Calculated properties

SevenNet-l3i5 (machine-learned potential) predicts that Sc2C3N6 (R-3c) (remark: without LO-TO splitting) has a top optical phonon of 2317 cm⁻¹. As measured, unstrained AgGaS2 (I-42d) has a highest zone-centre phonon of 368.3 cm⁻¹ (E(TO) mode). N12 predicts that chalcopyrite AgGaS2 (I-42d) (+0.75% uniaxial strain along [001]) (remark: without LO-TO splitting) has a top optical phonon of 355 cm⁻¹. r2SCAN+rVV10 gives rocksalt lead(II) selenide (Fm-3m) ((110) plane strained biaxially by -0.5%) a lowest optical phonon at the zone centre (negative if imaginary) of 43.11 cm⁻¹. PET-OMat-S (machine-learned potential) gives ordered CaIn1.5Ga0.5Te4 (Pm) ((010) plane strained biaxially by +1.2%) (remark: without LO-TO splitting) a top optical phonon of 201 cm⁻¹. PBEsol predicts that RbAgBr2 (R-3m) has a lowest optical phonon at the zone centre (negative if imaginary) of 57.12 cm⁻¹, a mean electronic relative permittivity of 3.873, a long-wavelength refractive index (mean over directions) of 1.968 and a birefringence (extraordinary less ordinary index) of -0.119. r2SCAN gives ZnPd2Cu (Fm-3m) (at the lattice parameters of MgPd2Cu) a mean distance to the nearest neighbour of 2.643 Å and a mean distance from the Zn site to its 8 nearest neighbours of 2.643 Å. EAM (force field) gives TiAu4 (I4/m) (+1.5% [100] uniaxial strain) a lowest optical phonon at the zone centre (negative if imaginary) of 70.40 cm⁻¹. LDA gives ordered Si0.5Sn0.5O2 (P2_1/c) a theoretical smallest direct gap of 2.130 eV. HSE06 gives LaAuSe2 (Pnnm) ((010) plane strained biaxially by -4.5%) a theoretical smallest direct gap of 2.159 eV, an energy relative to the unstrained cell of 14.32 meV/atom and a mean in-plane stress, positive in tension of -1.818 GPa. PET-OMat-S (machine-learned potential) gives MgTl2SiTe4 (I-42m) (+3% [100] uniaxial strain) a volume of 33.4 Å³ per atom. PBEsol gives Zr4MgSn (I422) (remark: without LO-TO splitting) a top optical phonon of 348 cm⁻¹. PBEsol predicts that K2CuCl (Cmcm) (remark: without LO-TO splitting) has a top optical phonon of 250 cm⁻¹. r2SCAN predicts that Cu3VS3Te (R3m) has a lowest optical phonon at the zone centre (negative if imaginary) of 82.90 cm⁻¹. HSE06 predicts that LaZnGa (P4/nmm) has a bulk modulus of 51 GPa. HSE06 gives MnInGaTe4 (I-4) (remark: not the ground state) a mean electron mass of 0.58 electron masses. r2SCAN+D3(BJ)-ATM gives La2OTe2 (Ibam) a mean electron mass of 0.38 electron masses. In experiments on Tl3TaS4 (I-43m), the volume is 28.20 Å³/atom (diffraction). HSE06 predicts that Tl3TaS4 (I-43m) has a volume of 29.7 Å³ per atom. PBEsol+D3 predicts that aluminum thiophosphate (I-4) has a mean electron mass of 0.81 electron masses. PBEsol predicts that TiNbNi (I4mm) has a theoretical band gap of 0.00 eV. r2SCAN gives Pb5Se3Te2 (C2/m) a theoretical smallest direct gap of 0.846 eV. HSE06 gives Li2CuBi (F-43m) (remark: doubtful: it includes the strain energy of another functional's geometry) an energy of formation of -0.40 eV per atom. vdW-DF-cx predicts that KTlSn2Br6 (R3) (remark: doubtful: it relaxed to a cell whose proportions differ from the given one's by over 8%) has a bulk modulus of 18 GPa. PBEsol predicts that La4SiSeS2 (P2/m) has a lowest optical phonon at the zone centre (negative if imaginary) of 83.70 cm⁻¹, an electron-phonon coupling constant λ of 0.268 and an electrons' mean free path at 300 K of 8.464 nm. r2SCAN predicts that ordered PbHf0.5Zr0.5O3 (P1) (remark: without LO-TO splitting) has a top optical phonon of 782 cm⁻¹.